Computed values

r2SCAN run on HfZr4Hg (P4/mmm), on the lattice of HfZr4Zn finished: C33 = 129.6 GPa, C44 = 67.95 GPa, Poisson's ratio (Voigt–Reuss–Hill average) = 0.389, speed of sound (longitudinal, polycrystalline) = 3.928 km s⁻¹, transverse wave speed c_T in a polycrystalline solid = 1.673 km s⁻¹, elastic-constant Debye temperature T_D = 202.1 K
PBEsol run on IrNi5 (P-62m), at 8 GPa finished: average volume per atom = 10.8 Å^3/atom
LDA run on ZrSnSe2S2 (P-4), at 4.5 GPa (remark: doubtful) finished: harmonic mean of the directional hole effective masses = 0.909 m0
PBEsol run on Fe2P2O7 (C2/m), -0.5% uniaxial strain along [010] finished: average volume per atom = 10.9 Å^3/atom; vs experiment: unstrained Fe2P2O7 (P21/c): volume = 11.11 Å³/atom (298 K, diffraction)
TASK run on Hg3Be2S5 (R3m), -3% uniaxial strain along [0001], other dimensions held finished: calculated band gap E_g = 1.16 eV
MGGAC run on AgNCO (Pm) finished: strong-absorption edge at α = 10 × 10⁴ cm⁻¹ = 3.291 eV, 589 nm reflectivity = 16.06 %, real refractive index (589 nm) = 2.337, optical extinction coefficient at a wavelength of 589 nm = 0.001, real refractive index (193 nm) = 1.863, optical extinction coefficient at a wavelength of 193 nm = 1.749
PBEsol run on Al8P4As3Sb (P3m1) finished: calculated minimum direct band gap = 0.427 eV
PBEsol run on Mg2RhAl3 (R-3m), at 10 GPa finished: C33 = 293.6 GPa, C44 = 87.08 GPa, Poisson's ratio (Voigt–Reuss–Hill average) = 0.253, speed of sound (longitudinal, polycrystalline) = 7.646 km s⁻¹, transverse wave speed c_T in a polycrystalline solid = 4.398 km s⁻¹, elastic-constant Debye temperature T_D = 586.8 K
r²SCAN+rVV10 run on In7P4As3 (R3m), R3m order with 43% unlike pairs (remark: doubtful: it includes the strain energy of another functional's geometry) finished: energy measured from that of the R3m ordering with an unlike-pair fraction of 29% = 0.083 meV per atom
PBEsol run on Zr2Si (P4/nmm) finished: heat of formation = -0.73 eV/atom; vs experiment: Zr2Si (CuAl2 type, I4/mcm): formation enthalpy = -50 kcal/mol (298 K)
MACE-MPA-0 (machine-learned potential) run on PbB2ZrO6 (R-3) finished: G_VRH = 42.89 GPa, isotropic Young's modulus in the Voigt–Reuss–Hill (VRH) scheme = 112.9 GPa, C11 = 211.1 GPa, C12 = 77.69 GPa, C13 = 72.90 GPa, C33 = 106.2 GPa
HSE06+D3 run on C6H11AuCl2S3 (P212121), -1% uniaxial strain along [001] finished: average volume per atom = 12.5 Å^3/atom; vs experiment: unstrained C6H11AuCl2S3 (P212121): volume = 12.47 Å³/atom (173 K, diffraction)